Computed values

## Bi2Si2O7 [C2/m]
mBEEF results
atomic volume: 14.0 Å³/atom

## Ir4Ga4AlB [C2/m]
PET-OMAD-S (machine-learned potential) results
atomic volume: 14.4 Å³/atom

## zinc-blende aluminum arsenide, biaxially strained by +1.5% in the (110) plane
TM results
atomic volume: 23.1 Å³/atom
lab value: unstrained AlAs (F-43m): volume = 22.67 Å³/atom (diffraction)

## TaNbPt2Pd8 [C2/m]
CHGNet 0.3.0 (machine-learned potential) results
atomic volume: 15.7 Å³/atom

## trigonal Sr2MgSb2 [P-3m1, No. 164]
PET-OMAD-S (machine-learned potential) results
atomic volume: 33.4 Å³/atom

## hexagonal Mg2Si (magnesium silicide) [P-62m, No. 189]
PET-MAD-S 1.6 (machine-learned potential) results
atomic volume: 19.4 Å³/atom
lab value: Mg2Si (Fm-3m): volume = 21.34 Å³/atom (diffraction)

## rhombohedral ZnMgSSe [R3m, No. 160], at p = 1 GPa
MACE-MPA-0 (machine-learned potential) results
atomic volume: 23.2 Å³/atom

## tetragonal AlIn2P2As [I-4m2, No. 119]
LDA results
atomic volume: 23.8 Å³/atom

## hexagonal AlMg3B8 [P6/mmm, No. 191]
LDA results
atomic volume: 8.9 Å³/atom

## orthorhombic InKSe [Cmcm, No. 63]
LDA results
atomic volume: 29.4 Å³/atom

## monoclinic Al2InTe3 [C2/m, No. 12]
HSE06+D3(BJ) results
atomic volume: 30.6 Å³/atom

## HfZr3O [Pm-3m]
SCAN results
atomic volume: 18.4 Å³/atom

## tetragonal AuSc2O2 [I4/mmm, No. 139]
PBEsol results
atomic volume: 14.3 Å³/atom

## cubic perovskite rubidium magnesium chloride
PBEsol results
atomic volume: 24.6 Å³/atom
lab value: RbMgCl3 (P63/mmc): volume = 25.54 Å³/atom (diffraction)

## rhombohedral AuCa2O2Br [R-3m, No. 166], biaxially strained by -3% in the (0001) plane
HSE06 results
atomic volume: 19.2 Å³/atom

## rhombohedral TiF2 (titanium difluoride) [R3m, No. 160]
PET-OMat-S+D3(BJ) (machine-learned potential) results
atomic volume: 11.7 Å³/atom
lab value: TiF2 (Fm-3m): volume = 11.42 Å³/atom (diffraction)

## RbK2YI6 [R-3]
PET-OMat-S (machine-learned potential) results
atomic volume: 51.6 Å³/atom

## rhombohedral HfSe2 (hafnium diselenide) [R-3m, No. 166], at p = 2 GPa
r2SCAN+D3(BJ) results
atomic volume: 24.3 Å³/atom

## AgPt3Cu2Al2 [Fmmm]
HSE06 results
atomic volume: 14.1 Å³/atom

## monoclinic GaIn3P4 [Pm, No. 6]
PET-MAD-S 1.6+D3(BJ) (machine-learned potential) results
atomic volume: 23.9 Å³/atom

## WP4 [C2/c]
HSE06 results
atomic volume: 16.0 Å³/atom

## hexagonal zirconium monoxide, under uniaxial strain of +0.8% in the [1-100] direction
r2SCAN results
atomic volume: 12.9 Å³/atom
lab value: unstrained ZrO (Fm-3m): volume = 12.33 Å³/atom (diffraction)

## tetragonal Al2Cd3O6 [I4/mmm, No. 139], at p = 6 GPa
PET-MAD-S 1.6 (machine-learned potential) results
atomic volume: 10.9 Å³/atom

## trigonal AlB2N3 [P3m1, No. 156], at p = 3 GPa
r2SCAN0 results
atomic volume: 7.2 Å³/atom

## orthorhombic CoIrRuW [Pmmm, No. 47]
r2SCAN results
atomic volume: 13.4 Å³/atom

## orthorhombic GaRu3NbTi [Amm2, No. 38], under uniaxial strain of -1.5% in the [001] direction
PET-OMat-S (machine-learned potential) results
atomic volume: 14.8 Å³/atom

## rhombohedral Zn5Ni [R32, No. 155]
r2SCAN results
atomic volume: 13.0 Å³/atom

## CsAuTe3 [C2/c]
r2SCAN results
atomic volume: 39.8 Å³/atom

## hexagonal Ir2Te [P6_3/mmc, No. 194]
r2SCAN results
atomic volume: 18.6 Å³/atom

## trigonal Ce2N2Se [P-3m1, No. 164], biaxially strained by -3% in the (0001) plane
r2SCAN results
atomic volume: 18.0 Å³/atom

## tetragonal ZnCuSr [P4/nmm, No. 129]
PBEsol results
atomic volume: 22.6 Å³/atom

## orthorhombic SnSiGe2 [Pmm2, No. 25], under uniaxial strain of -0.8% in the [100] direction
LDA results
atomic volume: 24.1 Å³/atom